Calculated properties

GFN1-xTB (tight binding) predicts that NbWMoSe6 (space group Cm, no. 8) has a volume per atom of 18 Å^3/atom.
DFT (r2SCAN) gives RbTe (space group P-62m, no. 189) (at 0.5 gigapascals) a volume per atom of 47 Å^3/atom.
hybrid DFT (HSE06) gives Pb2AlNbO6 (space group Fm-3m) a volume per atom of 12 Å^3/atom.
Stillinger-Weber (force field) predicts that CdHg4SeTe4 (space group Imm2, no. 44) has a volume per atom of 32 Å^3/atom.
MACE-MPA-0 (machine-learned potential) predicts that Sc3TiO2 (space group P63/mmc, no. 194) (at 6 gigapascals) has a volume per atom of 13 Å^3/atom.
PET-OMAD-S+D3(BJ) (machine-learned potential) gives C12H18Cd2Cl4N6S2 (space group P-1, no. 2) a volume per atom of 11 Å^3/atom. As measured, C12H18Cd2Cl4N6S2 (P-1) has a volume of 12.17 Å³/atom (150 K, diffraction).
rev-vdW-DF2 predicts that Nb2SSeTe2 (space group P3m1, no. 156) (P3m1-type order, 8% pairs of dissimilar atoms) has a volume per atom of 24 Å^3/atom.
DFT (r2SCAN) gives Zr3W3C5 (space group Cm) (-1% biaxial strain in the (001) plane) a volume per atom of 12 Å^3/atom.
DFT (r2SCAN) predicts that Zr5Ni2Ag (space group P-4m2, no. 115) has a volume per atom of 19 Å^3/atom.
DFT (PBEsol) predicts that Cu4ZnHgSn2Se6Te2 (space group Cm) (+1.5% uniaxial strain along [010]) has a volume per atom of 25 Å^3/atom.
DFT (PBEsol) predicts that HgSiSe (space group P3m1) (at 2 GPa) has a volume per atom of 21 Å^3/atom.
DFT (PBEsol) predicts that LiAgAl2Sn2Se8 (space group Imm2) (+1% uniaxial strain along [001]) has a volume per atom of 23 Å^3/atom.
vdW-DF-C09 predicts that Sc4P3S (space group Cmmm, no. 65) (biaxially strained by +0.8% in the (100) plane) has a volume per atom of 18 Å^3/atom.
r2SCAN+D3(BJ) gives C2HCl5 (space group Pnma, no. 62) (under uniaxial strain of +0.8% in the [001] direction) a volume per atom of 21 Å^3/atom.
MACE-MPA-0 (machine-learned potential) gives niobia (space group Pmma, no. 51) (biaxially strained by +2% in the (001) plane) a volume per atom of 14 Å^3/atom. Experiment gives unstrained Nb2O5 (C2/c) a volume of 11.91 Å³/atom (diffraction).
DFT (r2SCAN) predicts that Nb5Cr (space group Cmmm, no. 65) (biaxially strained by +1% in the (001) plane) has a volume per atom of 17 Å^3/atom.